Simulation summary

L12 PtNi3, +1.5% biaxial strain in the (001) plane / DFT (PBE) / net magnetization 0.62 Bohr magnetons per atom [lab value: unstrained PtNi3 (Cu3Au type (L1_2), ordered, Pm-3m): saturation moment per atom 0.38 μB (annealed, ordered; extrapolated to 0 K)]
WAs2O7 (P21/c) / DFT (PBEsol) / computed smallest valence-to-conduction band gap at the same k-point 2.753 eV
MoRb2O4 (C2/m), +3% uniaxial strain along [100], other dimensions held / DFT (PBE) / computed smallest valence-to-conduction band gap at the same k-point 4.450 eV
WMn (Pm-3m) / DFT (PBE) (remark: not the ground state) / N(E) within ~0.2 eV of EF 1.499 states/eV per atom / Fermi velocity averaged over the Fermi surface 2.896 10⁵ m/s / spin polarization P close to the Fermi level 53.57 % / maximum atom-resolved spin moment 0.580 Bohr magnetons
GeTe (P63mc) / MACE-MPA-0 (machine-learned potential) (remark: doubtful: it includes the strain energy of another functional's geometry) / E − E_rocksalt 122.5 meV atom⁻¹
Sn2LaRbO6 (P4/mmm) / DFT (PBE) / mean atomic volume 14.1 Å^3/atom
NiIrRu (I4mm), on the lattice of RuCoNi / DFT (PBEsol) / resistivity–mean free path product in the basal plane 3.741 10⁻¹⁶ Ω m² / product of resistivity and electron mean free path along the c direction 5.702 10⁻¹⁶ Ω m²
Ni2YSi2 (I4/mmm) / DFT (r2SCAN) / mean atomic volume 14.8 Å^3/atom [lab value: volume 14.97 Å³/atom (diffraction)]
Ti2ZrHfO8 (C2/m) / DFT (PBEsol) / formation energy per atom -3.17 eV per atom
BaSrMgTeO6 (F-43m) / DFT (PBE) / directional harmonic mean hole mass ⟨1/mh*⟩⁻¹ 1.185 m₀
Al2CS (R-3m), +1% uniaxial strain along [1-100], other dimensions held / DFT (PBE) / computed VBM–CBM gap 0.00 eV
PbSiPAs (R3m) / DFT (LDA) (remark: doubtful) / N(E) within ~0.2 eV of EF 0.295 states/eV per atom